{"formula": "calcium yttrium sulfide Ca2Y3S6", "sg": "C2/m", "case": "V_Ca^{0}, periodic cell with 33 atoms", "xc": "PBEsol", "D(E) averaged from about 0.4 eV below to about 0.4 eV above E_F [states/eV per atom]": 0.154}
{"formula": "KCuF3", "sg": "Pm-3m", "case": "Al substituting for Cu, 1 in 7", "xc": "HSE06", "D(E) averaged from about 0.4 eV below to about 0.4 eV above E_F [states/eV per atom]": 0.160}
{"formula": "lanthanum manganese oxide LaMn7O12", "sg": "Im-3", "xc": "vdW-DF-C09", "D(E) averaged from about 0.4 eV below to about 0.4 eV above E_F [states/eV per atom]": 0.421, "spin polarization ratio near the Fermi energy [%]": -18.81, "largest on-site spin moment [μB]": 3.786, "observed": "LaMn7O12 (C2/m): ordered moment 3.86 μB (for Mn, the largest, on the A-site manganese, at 1.5 K, by neutron diffraction, on a powder)"}
{"formula": "gold tin antimonide AuSnSb", "sg": "F-43m", "case": "Sn_Au^{0}, periodic cell with 24 atoms", "xc": "HSE06", "D(E) averaged from about 0.4 eV below to about 0.4 eV above E_F [states/eV per atom]": 0.301}
{"formula": "GeSi11C2", "sg": "R3m", "case": "O substituting for C (site 1 of 2), 1 in 6", "xc": "HSE06", "remark": "doubtful: this method may have relaxed the cell to another structure than the given one", "D(E) averaged from about 0.4 eV below to about 0.4 eV above E_F [states/eV per atom]": 0.032}
{"formula": "NiAs-type SnCu", "case": "Ti_Sn, substitution level 1/16", "xc": "r2SCAN", "D(E) averaged from about 0.4 eV below to about 0.4 eV above E_F [states/eV per atom]": 0.377, "spin polarization ratio near the Fermi energy [%]": 9.77, "total magnetic moment per cell [μB]": 1.642, "largest on-site spin moment [μB]": 1.144}
{"formula": "Pd-Zn-Bi compound Pd9ZnBi2", "sg": "P4/mmm", "case": "Cd_Pd (site 4 of 4), 5.56% Cd-doped", "xc": "optB88-vdW", "D(E) averaged from about 0.4 eV below to about 0.4 eV above E_F [states/eV per atom]": 0.410}
{"formula": "Y-Cu-Zn compound YCu2Zn", "sg": "Pnma", "xc": "r2SCAN", "D(E) averaged from about 0.4 eV below to about 0.4 eV above E_F [states/eV per atom]": 0.498}
{"formula": "Sc-Ag-Ga compound ScAgGa", "sg": "P-6m2", "case": "Pd_Ag, 8.33% Pd-doped", "xc": "r2SCAN+SOC", "D(E) averaged from about 0.4 eV below to about 0.4 eV above E_F [states/eV per atom]": 0.553}
{"formula": "scandium sulfide Sc3S4", "sg": "P-1", "case": "Cl_S (4-fold site), substitution level 1/16", "xc": "HSE06", "D(E) averaged from about 0.4 eV below to about 0.4 eV above E_F [states/eV per atom]": 0.274}
{"formula": "La-Y-Ni-Zn compound LaY2Ni4Zn2", "sg": "C2/m", "case": "Ti_Y, substitution level 1/8", "xc": "AM05", "D(E) averaged from about 0.4 eV below to about 0.4 eV above E_F [states/eV per atom]": 0.744}
{"formula": "ordered Zr0.25Ti0.75Te3", "sg": "Cm", "xc": "r2SCAN", "D(E) averaged from about 0.4 eV below to about 0.4 eV above E_F [states/eV per atom]": 0.316}
{"formula": "platinum germanide Pt7Ge", "sg": "Fm-3m", "xc": "r2SCAN", "D(E) averaged from about 0.4 eV below to about 0.4 eV above E_F [states/eV per atom]": 0.918}
{"formula": "scandium phosphide Sc3P2", "sg": "Pnma", "xc": "PBEsol", "D(E) averaged from about 0.4 eV below to about 0.4 eV above E_F [states/eV per atom]": 0.755}
{"formula": "rock-salt indium monoarsenide", "sg": "Fm-3m", "case": "Pb_In, substitution level 1/16", "xc": "TASK", "D(E) averaged from about 0.4 eV below to about 0.4 eV above E_F [states/eV per atom]": 0.481}
{"formula": "titanium vanadium chromium nitride Ti4VCrN6", "sg": "C2/m", "xc": "HSE06", "D(E) averaged from about 0.4 eV below to about 0.4 eV above E_F [states/eV per atom]": 0.276, "spin polarization ratio near the Fermi energy [%]": -6.45, "largest on-site spin moment [μB]": 2.524}
{"formula": "Mg-Pt-In compound MgPtIn4", "sg": "I4/mcm", "xc": "HSE06", "D(E) averaged from about 0.4 eV below to about 0.4 eV above E_F [states/eV per atom]": 0.333}
{"formula": "iron monoaluminide", "sg": "Pm-3m", "case": "Cr_Fe, substitution level 1/16", "xc": "PBEsol", "D(E) averaged from about 0.4 eV below to about 0.4 eV above E_F [states/eV per atom]": 1.116, "spin polarization ratio near the Fermi energy [%]": -56.55, "total magnetic moment per cell [μB]": 12.76, "largest on-site spin moment [μB]": 2.376}
{"formula": "Nb-Mo compound Nb3Mo13", "sg": "Pm-3m", "case": "Ti_Mo (site 3 of 4), substitution level 1/26", "xc": "r2SCAN+SOC", "D(E) averaged from about 0.4 eV below to about 0.4 eV above E_F [states/eV per atom]": 0.512}
{"formula": "Ir3Rh", "sg": "C2/m", "case": "neutral Ir vacancy (site 2 of 3), 32-atom cell", "xc": "PBEsol", "D(E) averaged from about 0.4 eV below to about 0.4 eV above E_F [states/eV per atom]": 1.043}
{"formula": "ordered In0.5Ga1.5NSb", "sg": "C2", "case": "Sn_Sb, 12.5% Sn-doped", "xc": "HSE06", "D(E) averaged from about 0.4 eV below to about 0.4 eV above E_F [states/eV per atom]": 0.118}
{"formula": "tantalum niobium molybdenum sulfide Ta2NbMoS8", "sg": "Pmm2", "xc": "TASK", "D(E) averaged from about 0.4 eV below to about 0.4 eV above E_F [states/eV per atom]": 0.469}
{"formula": "ZrCuSiP", "sg": "P4/nmm", "case": "Fe substituting for Cu, 1 in 8", "xc": "PBEsol", "remark": "doubtful", "D(E) averaged from about 0.4 eV below to about 0.4 eV above E_F [states/eV per atom]": 0.274}
{"formula": "Y-Ag-Zn-Ga compound Y2AgZn3Ga4", "sg": "P-4m2", "case": "In_Zn (4-fold site), substitution level 1/12", "xc": "PBEsol", "D(E) averaged from about 0.4 eV below to about 0.4 eV above E_F [states/eV per atom]": 0.329}
{"formula": "SrPt2GaAl", "sg": "I-4m2", "case": "Ir substituting for Pt, 1 in 10", "xc": "r2SCAN", "D(E) averaged from about 0.4 eV below to about 0.4 eV above E_F [states/eV per atom]": 0.440}
{"formula": "yttrium zirconium nitride Y2ZrN3", "sg": "I4/mmm", "xc": "optB88-vdW", "D(E) averaged from about 0.4 eV below to about 0.4 eV above E_F [states/eV per atom]": 0.194}
{"formula": "calcium lanthanum iron oxide CaLaFe2O6", "sg": "Pmn2_1", "xc": "PBEsol", "D(E) averaged from about 0.4 eV below to about 0.4 eV above E_F [states/eV per atom]": 0.429, "spin polarization ratio near the Fermi energy [%]": -57.34, "largest on-site spin moment [μB]": 2.681}
{"formula": "delta-Pd2Al3", "sg": "P-3m1", "case": "Ge substituting for Pd, 5.56% Ge", "xc": "LDA", "D(E) averaged from about 0.4 eV below to about 0.4 eV above E_F [states/eV per atom]": 0.223}
{"formula": "Ti-Ni-Ir-Co compound Ti8NiIrCo2", "sg": "I4/mmm", "xc": "r2SCAN", "D(E) averaged from about 0.4 eV below to about 0.4 eV above E_F [states/eV per atom]": 0.728, "spin polarization ratio near the Fermi energy [%]": 1.09, "largest on-site spin moment [μB]": 1.106}
{"formula": "CoNi7Ge4", "sg": "Pm", "xc": "PBEsol", "D(E) averaged from about 0.4 eV below to about 0.4 eV above E_F [states/eV per atom]": 0.501}
{"formula": "Zn-Al compound Zn2Al7", "sg": "P-31m", "case": "Cd_Zn, substitution level 1/6", "xc": "rMS-RPBEl", "remark": "doubtful", "D(E) averaged from about 0.4 eV below to about 0.4 eV above E_F [states/eV per atom]": 0.333}
{"formula": "yttrium platinum silicide Y2PtSi3", "sg": "P6/mmm", "case": "Zn_Si, substitution level 1/12", "xc": "PBEsol", "D(E) averaged from about 0.4 eV below to about 0.4 eV above E_F [states/eV per atom]": 0.376}